Computed values

formula	symmetry	system	functional	remark	result	measured
Mo3ReS4Te4	Pm	-	PBE+D3(BJ)	-	mean density of states in a window of roughly ±0.4 eV centred on E_F 0.247 states/eV per atom	-
TiTaRuCo	P4mm	(110) surface, 8.6 Å film	PBEsol	-	surface energy σ 2.36 J/m^2	-
MoSSe	#12	two-dimensional crystal, 1L	r2SCAN	doubtful: it includes the strain energy of another functional's geometry	formation energy per atom -0.85 eV per atom	-
BrCdI	#156	-	PBE+D3(BJ)	-	cell length a 4.137 angstrom; lattice constant c 6.509 angstrom; volumetric mass density 5.495 g/cm^3; ⟨d_NN⟩ 2.883 angstrom; average layer-to-layer distance 6.509 angstrom	-
C6Ta5V(100) slab	#12	19.8 Å thick film	LDA	-	⟨d_NN⟩ 2.132 angstrom; z_max − z_min of the slab's atomic positions 17.63 angstrom; shortest interatomic contact 2.027 angstrom	-
PdSSe	#14	-	PBEsol	-	volume per atom 19.4 Å^3/atom	-
O5Ta2	#65	neutral Ta vacancy (V_Ta), 28-atom supercell	PBE	doubtful: the moment doesn't fit the electron count, so bands are partly filled on this k-mesh	total spin magnetic moment of the cell 2.112 μB; maximum atom-resolved spin moment 0.833 μB	-
Sn2GeSi	-	(010) film, about 8 Å thick (on the ordered crystal's own axes)	LDA	doubtful	mean density of states in a window of roughly ±0.2 eV centred on E_F 0.505 states/eV per atom	-
Bi2Se2IBr	Pmn21	-	PBEsol	-	volume per atom 30.7 Å^3/atom	-
beta-Si3N4	P63/m	(0001) surface, 5.9 Å film	PBE	-	surface energy σ 2.58 J/m^2	Si3N4 (phase not stated): mean surface energy 1.8 J/m² (clean powder)
ZrTiN2	R-3m	(11-20) surface, 4.7 Å film	PBE	-	surface energy σ 2.63 J/m^2	-
wurtzite GeSi	#186	As substituting for Ge (As_Ge), site fraction 1/18	r2SCAN	doubtful: it includes the strain energy of another functional's geometry	substitution energy E_sub 0.64 eV	-
As2SSb2Se2Te3	#2	-	r2SCAN+D3(BJ)	-	ΔE_mix vs. C2/m As2Sb2S3Te3 and C2/m As2Sb2Se3Te3 3.680 meV per atom	-
Ti2GeSi3	C2	Zr substituting for Ti (next to 3 Ge and 7 Si), 1 in 12	PET-OMat-S (machine-learned potential)	-	substitution energy E_sub 0.17 eV	-
WCoB	Pnma	(001) surface, 6.6 Å film	PBE	-	electron work function 4.19 eV	-
As2Ga3P	#156	Se substituting for P (Se_P) (site 1 of 2), site fraction 1/6	PBEsol	-	calculated largest E_g near the Fermi energy 0.402 eV; calculated electronic gap between occupied and empty levels 0.000 eV	-
InN4ScY2	#160	neutral Y vacancy (V_Y) (site 1 of 2), 32-atom supercell	PBEsol	doubtful	total spin magnetic moment of the cell 0.454 μB; maximum atom-resolved spin moment 0.131 μB	-
GaInSb2(11-20) slab	#156	11.1 Å thick film	PBEsol	-	CBM depth below vacuum 3.89 eV	-
BiS3Sb3Te3	#1	neutral interstitial Li atom (Li_i), 30-atom supercell	PBE+D3(BJ)	-	displacement d_max of the most displaced host atom 0.379 angstrom	-
WMoO6	Pmc21	sheet, 1 layer	r2SCAN+rVV10	doubtful: it includes the strain energy of another functional's geometry	cleaving energy 0.42 J/m^2	-
GePdPtSi(010) slab	#11	3.6 Å thick film	PBEsol	doubtful: it includes the strain energy of another functional's geometry	surface energy σ 1.36 J/m^2	-
RbAgHfTe3	P21/m	(010) surface, 4.2 Å film	PBEsol	-	ionization potential 5.23 eV	-
HfNb5N6	P-6m2	C substituting for N (site 2 of 3), 16.7% C	PBEsol	-	mean density of states in a window of roughly ±0.4 eV centred on E_F 0.277 states/eV per atom	-
Li2AgP	P63/mmc	(0001) surface, 15.3 Å film	r2SCAN	-	mean density of states in a window of roughly ±0.2 eV centred on E_F 0.053 states/eV per atom	-
Ba2BrCuO2	#166	neutral Ba vacancy (V_Ba), 24-atom supercell	WC	-	total spin magnetic moment of the cell 2 μB; maximum atom-resolved spin moment 0.276 μB	-
t-LaO4V(110) slab	-	7.9 Å thick film	HSE06	-	ionization potential 8.13 eV	-
Pd4Se	#114	-	PBEsol	-	formation energy per atom -0.17 eV per atom	-
Mn2Sb(100) slab	#129	9.7 Å thick film	RPBE	not the ground state; doubtful: it includes the strain energy of another functional's geometry	surface energy σ 1.26 J/m^2	-
CsNiCl3	P63/mmc	-	r2SCAN	-	volume per atom 26.9 Å^3/atom	volume 25.93 Å³/atom (100 K, diffraction)
CGe2Si(11-20) slab	#156	3.5 Å thick film	PBEsol	-	ionization potential 4.83 eV	-
Sr2Pt3O8	R-3m	-	WC	-	formation energy per atom -1.50 eV per atom	-
Ge3N8Zr3	#5	-	PBE	-	hole effective mass (harmonic mean over directions) 0.999 m_0	-